DFT results

At the LAK level, Pt₂Si₃ (space group P-4c2, #116) shows a theoretical band gap of 0.00 eV. According to CAM-B3LYP, orthorhombic CZGS has a theoretical band gap of 4.74 eV. As measured, Cu2ZnGeS4 (Pmn21) has a band gap of 2.07 eV (wurtz-stannite, indirect, E parallel to a, extrapolated to 0 K, polarised optical absorption). At the DFT-PBEsol level, AlScN₂ (space group C2/m, #12) (at the lattice parameters of GaAlN₂) shows a theoretical band gap of 0.38 eV. According to DFT (r2SCAN), Cu₉MnNb₂ (space group P4/mmm, #123) (at the lattice parameters of Nb₂MnPt₉) has a theoretical band gap of 0.00 eV. At the HSEsol+SOC level, AlCuPtSc (space group F-43m, #216) shows a theoretical band gap of 0.00 eV. At the hybrid DFT (HSE06) level, Sr3MgFe2O9 (space group P-3m1) (-4.5% biaxial strain in the (0001) plane, other dimensions held) shows a theoretical band gap of 1.53 eV. At the PBEsol+DMFT level, MnSrCl₄ (space group P2/m, #10) (at the lattice parameters of CaMnCl₄) shows a theoretical band gap of 5.00 eV. At the hybrid DFT (HSE06) level, GaAl4N2P3 (space group I-4m2) shows a theoretical band gap of 0.63 eV. According to mTASK, PbZr₂SrBa₂O₉ (space group P-3m1, #164) has a theoretical band gap of 4.08 eV. At the DFT (LDA) level, C3H8ClNO4 (space group P21/c) shows a theoretical band gap of 6.44 eV. At the MS-PBEl level, Ti₂HfSi₃ (space group C2/c, #15) shows a theoretical band gap of 0.00 eV. According to DFT (r2SCAN), CrNi2Al3 (space group P4/mmm) (-2% biaxial strain in the (001) plane) (remark: not the ground state) has a theoretical band gap of 0.00 eV. According to B3PW91, delafossite copper indium oxide (applied [0001]–[11-20] shear of +1.12%) has a theoretical band gap of 2.08 eV. According to HSE12s, Mg₄SSe₂Te (space group C222, #21) (uniaxial [001] strain of -0.8%) has a theoretical band gap of 3.21 eV. At the DFT-PBEsol level, TiTaNb3 (space group Fmm2) shows a theoretical band gap of 0.00 eV. According to HSE06+D3(BJ), Ta2Se (space group P4/nmm) has a theoretical band gap of 0.00 eV. Measurements on it find a band gap of 0 eV (a metal, no gap). According to hybrid DFT (HSE06), SnSr₄BaS₆ (space group C2/m, #12) has a theoretical band gap of 2.71 eV. According to hybrid DFT (HSE06), ZrK₂Cs₂Se₄ (space group C222, #21) has a theoretical band gap of 3.21 eV. According to hybrid DFT (HSE06), silver gallium oxide (space group Pna2₁, #33) (applied [001]–[010] shear of +1.8%) has a theoretical band gap of 1.86 eV. In the lab, unstrained AgGaO2 (β, cristobalite structure, Pna21) shows a band gap of 2.18 eV. According to AM05, Al4ZrGeSe10 (space group Amm2) has a theoretical band gap of 0.00 eV. According to hybrid DFT (HSE06), ZnAg₂IrSc₄ (space group R-3m, #166) (at a pressure of 8 GPa) has a theoretical band gap of 0.00 eV. At the optB86b-vdW level, InAl4Sb2As3 (space group I-4m2) shows a theoretical band gap of 0.64 eV. According to GW (G₀W₀@r2SCAN), Sn₂Ba₃GeF₁₈ (space group R32, #155) has a theoretical band gap of 10.04 eV. According to M05-2X, Ga₅P₃As₂ (space group C2, #5) has a theoretical band gap of 3.98 eV. In experiments on GaAs0.4P0.6 (alloy, F-43m), the band gap is 2.1 eV (300 K).